AM05 run on C49 HfSi₂, at 4 GPa finished: cell volume per atom = 15 Å³ per atom [expt.: HfSi2 (Cmcm) at ambient pressure: volume = 16.23 Å³/atom (diffraction)]
optB88-vdW run on orthorhombic ZrRhPtPd (Pmmm, no. 47) finished: cell volume per atom = 16 Å³ per atom
TM run on cubic IrIn (Pm3̄m, no. 221) finished: cell volume per atom = 17 Å³ per atom
r2SCAN+D3(BJ) run on rhombohedral LiIrSe₂ (R3̄m, no. 166) finished: cell volume per atom = 18 Å³ per atom
GFN1-xTB (tight binding) run on Nb (Fddd) (remark: doubtful: it relaxed to a cell whose proportions differ from the given one's by over 8%) finished: cell volume per atom = 20 Å³ per atom [expt.: Nb (Im-3m): volume = 17.98 Å³/atom (diffraction)]
DFT-PBEsol run on rhombohedral MgY₂HfO₆ (R3̄, no. 148) finished: cell volume per atom = 12 Å³ per atom
DFT-r2SCAN run on rhombohedral KSmSe₂ (R3̄m, no. 166) finished: cell volume per atom = 31 Å³ per atom
DFT-r2SCAN run on tetragonal Mg₃ZnSe₄ (I4̄2m, no. 121) finished: cell volume per atom = 25 Å³ per atom
mBEEF run on tetragonal CaMnRhP₂ (I4̄m2, no. 119), +1% uniaxial strain along [100] finished: cell volume per atom = 16 Å³ per atom
DFT-r2SCAN run on rhombohedral PbZrO₃ (R3m, no. 160) (remark: doubtful: two programs disagree under PBEsol) finished: cell volume per atom = 15 Å³ per atom [expt.: PbZrO3 (Pbam): volume = 14.27 Å³/atom (100 K, diffraction)]
DFT-HSE06 run on monoclinic ScBiS₂ (C2/c, no. 15), -2.4% uniaxial strain along [010] finished: cell volume per atom = 24 Å³ per atom
DFT-PBEsol run on tetragonal HfZrMo₂ (P4/mmm, no. 123) finished: cell volume per atom = 18 Å³ per atom
PET-MAD-S 1.6 (machine-learned potential) run on BaSr5Mg2Ag4 (I4/mmm) finished: cell volume per atom = 32 Å³ per atom
DFT-PBEsol run on orthorhombic TaW₂ (Cmme, no. 67) finished: cell volume per atom = 16 Å³ per atom
PET-OMat-S+D3(BJ) (machine-learned potential) run on HfTiO4 (I41md), +3.6% uniaxial strain along [001] finished: cell volume per atom = 12 Å³ per atom
DFT-HSE06 run on tetragonal V₈Pd (I4/mmm, no. 139) finished: cell volume per atom = 13 Å³ per atom
PET-OMat-S (machine-learned potential) run on Zr2Si (I4/mcm) finished: cell volume per atom = 19 Å³ per atom [expt.: volume = 19.39 Å³/atom (diffraction)]
DFT-r2SCAN run on In3BP4 (P-4m2) finished: cell volume per atom = 22 Å³ per atom
DFT-r2SCAN run on B27 TiSi, -0.5% biaxial strain in the (001) plane finished: cell volume per atom = 15 Å³ per atom
DFT-PBEsol run on ZnHg6Te7 (R3m) finished: cell volume per atom = 34 Å³ per atom
DFT-r2SCAN run on monoclinic ZrWTi₂Si₄ (Pm, no. 6) finished: cell volume per atom = 15 Å³ per atom
DFT-PBEsol run on LaRuSi3 (I4mm) finished: cell volume per atom = 18 Å³ per atom
r2SCAN+rVV10 run on NiZn2Al6 (P-62m) finished: cell volume per atom = 15 Å³ per atom
PET-OMat-S (machine-learned potential) run on tetragonal InGaAl₂N₄ (P4̄2m, no. 111), at 5 GPa finished: cell volume per atom = 12 Å³ per atom